Within hybrid DFT (HSE06), Ruddlesden-Popper SrLa2Al2O7 [I4/mmm] is found to have a calculated minimum vertical gap between the valence and conduction bands of 4.68 eV.

Within DFT (r2SCAN), Fe2CoB2 [Cmmm] is found to have a heat of formation of -0.18 eV per atom.

Within DFT (r2SCAN), defect chalcopyrite CdGa₂S₄ [I-4] is found to have a calculated E_gap of 2.73 eV. Experimentally, it has a band gap of 3.44 eV.

Within DFT (r2SCAN), Ni21Sn2P6 [Fm-3m] is found to have a bulk modulus of 204 GPa.

A (0 1 0)-oriented surface of Sc₂Se₃ [Fddd] was studied in DFT (r2SCAN), where its ionisation energy equals 5.61 eV.

Within hybrid DFT (HSE06), Na₂Mn₂S₃ [C2/c] is found to have a calculated minimum vertical gap between the valence and conduction bands of 3.50 eV.

Zn₂MnTa₂O₈ [C2/c] was studied in DFT (r2SCAN), where its volume per atom equals 11.5 A^3/atom. As measured, Zn2MnTa2O8 (C2/c) has a volume of 11.48 Å³/atom (diffraction).

Within r²SCAN+rVV10, Sr₂IrO₄ [I4₁/acd] (remark: the magnetic order is undecided) is found to have a maximum magnetic moment on an individual atom of 0.47 μB, a saturation magnetic polarisation Js of 0.12 T, an absolute DOS spin polarization at EF of 78 % and an energy of the lowest non-ferromagnetic order relative to the ferromagnetic state of 0.0 meV per magnetic atom. In experiments on it, the ordered moment is 0.208 μB (tetragonal layered perovskite, single crystal, for Ir, 4 K, single-crystal neutron diffraction) and the saturation moment per atom is 0.02 μB (weak ferromagnetic moment from spin canting, approximate).

A (0 0 1)-oriented surface of BaPbSi₂O₆ [P2₁] was studied in r²SCAN+rVV10, where its depth of the valence band maximum below the vacuum level in semilocal DFT equals 5.08 eV and its semilocal EA equals 1.13 eV.

A (1 0 0)-oriented surface of NaGaGeS₄ [P2₁/c] was studied in HSE06, as a correction to r²SCAN+rVV10, where its HSE06 E_vac − E_VBM at the most stable surface equals 7.33 eV and its HSE06 electron affinity equals 3.52 eV.

Within HSE06, as a correction to r²SCAN+rVV10, a (1 1 0)-oriented surface of ordered AlSb₀.₅P₀.₅ [I-42d] is found to have an ionisation energy calculated with HSE06 of 5.58 eV and a depth of the HSE06 conduction band edge below the vacuum level at the most stable surface of 3.84 eV.

SrEu₂Zn [P4/mmm] was studied in r²SCAN+rVV10, where its maximum magnetic moment on an individual atom equals 6.95 μB, its saturation magnetic polarisation Js equals 0.00 T, its absolute DOS spin polarization at EF equals 0.00 % and its energy of the lowest non-ferromagnetic order relative to the ferromagnetic state equals -45 meV per magnetic atom.

K₂TiO₃ [Cmcm] was studied in r²SCAN+rVV10, where its bulk modulus equals 65 GPa.

CrB₃₁N₃₂ [Imm2] was studied in r²SCAN+rVV10 (remark: the magnetic order is undecided), where its net magnetization equals 0.05 Bohr magnetons per atom.

YSc₂N₃ [P-3m1] was studied in TASK, where its calculated offset of the lowest direct gap above the band gap from the TASK meta-GGA equals 0.79 eV.

thortveitite-type Sc₂Ge₂O₇ was studied in DFT (r2SCAN), where its theoretical density equals 4.20 g/cm3, its decomposition energy (negative if stable) equals 11 meV atom⁻¹ and its energy of cohesion equals 6.01 eV per atom.

Within DFT (r2SCAN), BaPdGe₃ [I4mm] is found to have a rigidity modulus of 38 GPa and an E of 98 GPa.

VTeS [R3m] was studied in r²SCAN+rVV10, where its volume per atom equals 21.3 A^3/atom.

Within DFT (r2SCAN), a (1 0 3)-oriented surface of BaMgPF [P4/nmm] is found to have a γ_surf of 0.70 J m⁻².

Within r²SCAN+rVV10, a (1 0 -2)-oriented surface of Tl₂HfSe₃ [P2₁/m] is found to have a γ_surf of 0.28 J m⁻².

Within DFT (r2SCAN), a (1 0 0)-oriented surface of KB₆ [Pm-3m] is found to have a γ_surf of 1.34 J m⁻².

Hf₂Mo₂C₃ [R-3m] was studied in DFT (r2SCAN), where its heat of formation equals -0.64 eV per atom.

Within hybrid DFT (HSE06), BaZn(SeO3)2 [P21/c] is found to have a calculated E_gap of 5.24 eV. In experiments on BaZn(SeO3)2 (monoclinic), the optical gap is 3.8 eV.

Within DFT (r2SCAN), eitelite Na₂Mg(CO₃)₂ is found to have a theoretical density of 2.77 g/cm3, a decomposition energy (negative if stable) of -9 meV atom⁻¹ and an energy of cohesion of 5.32 eV per atom. In experiments on it, the density is 2.729 g/cm³ (288 K).

Within DFT (r2SCAN), a (0001)-oriented surface of YMg₂Cu₉ [P6₃/mmc] is found to have a γ_surf of 1.43 J m⁻².

Within DFT (r2SCAN), Co2MnIn [Fm-3m] (remark: the magnetic order is undecided) is found to have a maximum magnetic moment on an individual atom of 3.64 μB, a saturation magnetic polarisation Js of 0.00 T, an absolute DOS spin polarization at EF of 0.00 % and an energy of the lowest non-ferromagnetic order relative to the ferromagnetic state of -2 meV per magnetic atom.

Within HSE06, as a correction to r²SCAN+rVV10, the (1-11) surface of Cu2ZnSiTeSe3 [P1] (remark: from the mean of two faces 0.8 eV apart; a learned potential puts a cut that couldn't be used 0.11 J/m² lower) is found to have a HSE06 E_vac − E_VBM at the most stable surface of 6.21 eV and a HSE06 electron affinity of 4.24 eV.

Sc3Sb2 [P4/nmm] (wavelength: 633, thickness: 10) was studied in r²SCAN+rVV10, for the best-conducting or the mean polarisation (remark: above a zero of ε1 at 0.84 eV that is too damped to count), where its lowest plasmon excitation energy (polarization-averaged or polarized along the best-conducting direction) equals 15.49 eV.

Within r²SCAN+rVV10, P₄O₆ [I-43m] is found to have a net magnetization of 0.00 Bohr magnetons per atom.

Within RPBE, a (2 1 0)-oriented surface of TmPt [Pnma] (slab: large) is found to have a ΔE_H (RPBE) of -0.32 eV, a RPBE adsorption energy of CO of -0.751 eV and a RPBE adsorption energy of H relative to that of CO of 0.43 eV.

Within DFT-PBEsol, a (2 1 1)-oriented surface of HfZnAl [Imma] is found to have a γ_surf of 1.98 J m⁻².

Within hybrid DFT (HSE06), Nb₅GaC₂ [Immm] is found to have a calculated E_gap of 0.00 eV.